DFT results

formula & space group & case & theory & remark & result & lab value \\
\hline
monoclinic TaAl$_{5}$ & Cm, #8 & - & GGA-PBEsol & - & V/N 16.1 Å3/atom & - \\
cubic Be$_{4}$Te$_{3}$O & P-43m, #215 & - & r2SCAN0+SOC & - & calculated lowest direct bandgap 1.375 eV & - \\
monoclinic potassium sulfhydrate & P2$_{1}$/m, #11 & - & r²SCAN & without LO-TO splitting & highest phonon wavenumber at q = 0 (without LO–TO splitting) 2652 1/cm & - \\
rhombohedral Te$_{2}$As$_{2}$S & R-3m, #166 & - & DFT-LDA & without LO-TO splitting & highest phonon wavenumber at q = 0 (without LO–TO splitting) 236 1/cm & - \\
SbTe2 & C2/m & on the lattice of AsTe2 & HSE12s & - & calculated band gap E$_{g}$ 0.00 eV & - \\
zeta′-Au$_{5}$Sn & - & - & AM05 & - & V/N 17.8 Å3/atom & volume 17.88 Å³/atom (diffraction) \\
cubic BaCaAuP & F-43m, #216 & - & GGA-PBEsol & - & hole eff. mass (directional harmonic avg.) 0.254 m0; VRH shear modulus G 19.99 GPa; E$_{Hill}$ 52.97 GPa; single-crystal elastic constant C11 100.8 GPa; single-crystal elastic constant C12 25.34 GPa & - \\
orthorhombic La$_{2}$MnCoSi$_{6}$ & Amm2, #38 & -0.75% equibiaxial strain in (001) & HSE & - & DOS within ~0.2 eV of E$_{F}$ 0.260 states/eV per atom; energy difference ΔE with respect to the unstrained lattice 1.390 meV atom⁻¹; average in-plane stress (tensile positive) -1.746 GPa & - \\
VMo3Cu4Al4 & I4mm & at 8 GPa & r2SCAN+SOC & - & V/N 13.3 Å3/atom & - \\
trigonal CsRbLiAlH$_{6}$ & P3m1, #156 & - & HSE & - & calculated band gap E$_{g}$ 3.64 eV & - \\
B7N4P3 & I-4m2 & - & PET-OMat-S (machine-learned potential) & - & single-crystal elastic constant C44 229.0 GPa; Poisson's ratio from the Hill-averaged bulk and shear moduli 0.164; Vickers hardness (empirical model) 31.25 GPa; longitudinal sound speed in the polycrystalline material 12.57 km/s; transverse wave speed c$_{T}$ in a polycrystalline solid 7.969 km/s; Debye temperature Θ$_{D}$ from the average sound velocity 1295 K & - \\
tetragonal Mg$_{2}$Zn$_{3}$O$_{5}$ & I-4m2, #119 & - & HSE & - & calculated band gap E$_{g}$ 3.12 eV & Zn0.6Mg0.4O (alloy, wurtzite, P63mc): optical gap 4.35 eV (film, 298 K, approximate, excitonic absorption edge, barrier layers, optical transmittance) \\
R-diniobium pentoxide & C2/m, #12 & applied [010]–[001] shear of +1.8% & r²SCAN & - & calculated band gap E$_{g}$ 2.73 eV & unstrained Nb2O5 (phase not stated): band gap 3.4 eV (approximate) \\
half-Heusler TiPdGe & - & +1.5% equibiaxial strain in (110) & vdW-DF-C09 & - & V/N 17.4 Å3/atom & unstrained TiPdGe (P-62m): volume 15.52 Å³/atom (293 K, diffraction) \\
tetragonal HfZrSi$_{2}$O$_{8}$ & I-4, #82 & +1.2% equibiaxial strain in (001) & optPBE-vdW & - & V/N 10.2 Å3/atom & - \\
monoclinic Ag$_{2}$CdGeS$_{2}$Se$_{2}$ & C2, #5 & - & HSE & - & V/N 24.9 Å3/atom & - \\